| Formula | Space group | Case | Method | Remark | Result | expt. |
|---|---|---|---|---|---|---|
| ordered Zn0.5Cd0.5S | P-4m2, No. 115 | - | hybrid DFT (HSE06) | doubtful: it includes the strain energy of another functional's geometry | energy of mixing ΔE_mix (reference states: ZnS and CdS, both in space group F-43m) 15.78 meV per atom | - |
| LaO6TaZr | P42nm, No. 102 | - | DFT-PBEsol | - | directionally averaged hole effective mass (harmonic mean) 4.574 m0 | - |
| BaGeMn | P4/nmm, No. 129 | - | DFT (r2SCAN) | doubtful: it relaxed to a cell whose proportions differ from the given one's by over 8%; without LO-TO splitting | highest Γ-point phonon frequency 206 cm⁻¹ | - |
| AlMo2 | I4/mcm, No. 140 | - | DFT (r2SCAN) | - | crystallographic density Dx 7.903 g/cm3; ⟨dNN⟩ 2.555 Å; unit-cell edge length a 6.043 Å; length of lattice vector c 5.038 Å; ⟨d⟩ from the Mo site to its 5 NNs 2.612 Å | - |
| HfMgSe3 | R-3, No. 148 | - | DFT (r2SCAN) | - | directionally averaged hole effective mass (harmonic mean) 0.421 m0 | - |
| Be3HgS3Se | R3m, No. 160 | uniaxial [11-20] strain of +1% | DFT (r2SCAN) | - | calculated lowest direct band-gap energy E_dir 1.639 eV | - |
| Fe2Pd | Cmmm, No. 65 | - | vdW-DF2 | - | volume per atom 14.3 Å³/atom | - |
| lithium hexachlorozirconate | R-3, No. 148 | - | rVV10 | - | E_form -2.05 eV/atom | - |
| Ag4Mg3Zr | P4/mmm, No. 123 | - | MACE-MPA-0 (machine-learned potential) | - | lowest optical phonon frequency at Γ (imaginary shown as negative) 51.33 cm⁻¹ | - |
| distrontium germanide | Fm-3m, No. 225 | uniaxial [111] strain of -0.5% | DFT (LDA) | - | volume per atom 34.7 Å³/atom | unstrained Sr2Ge (Pnma): volume 33.67 Å³/atom (diffraction) |
| Ti2Mo2Se5Te3 | P3m1 | +3% biaxial strain in the (0001) plane | r2SCAN+rVV10 | - | unit-cell edge length a 3.583 Å; length of lattice vector c 26.36 Å; crystallographic density Dx 6.038 g/cm3; ⟨dNN⟩ 2.622 Å; minimum distance from Mo to its nearest neighbors 2.582 Å; longest Mo–neighbour distance in the first coordination sphere 2.742 Å | - |
| Cu3Zn | Fm-3m, No. 225 | - | DFT (r2SCAN) | without LO-TO splitting | highest Γ-point phonon frequency 229 cm⁻¹ | - |
| Br4FrK3 | Cmmm, No. 65 | - | HSE06+BSE | - | refractive index n at 589 nm with electron-hole interaction 1.804 | - |
| SrAg2Ga | R-3m | +1.6% uniaxial strain along [1-100], other dimensions held | DFT-PBEsol | without LO-TO splitting | highest Γ-point phonon frequency 170 cm⁻¹ | - |
| chalcostibite CuSbS2 | Pnma | at 6 GPa | PET-OMat-S (machine-learned potential) | - | volume per atom 19.3 Å³/atom | CuSbS2 (Pnma) at ambient pressure: volume 20.70 Å³/atom (diffraction) |
| Na2AgTlBr3Cl3 | P1 | - | DFT (LDA) | - | volume per atom 25.3 Å³/atom | - |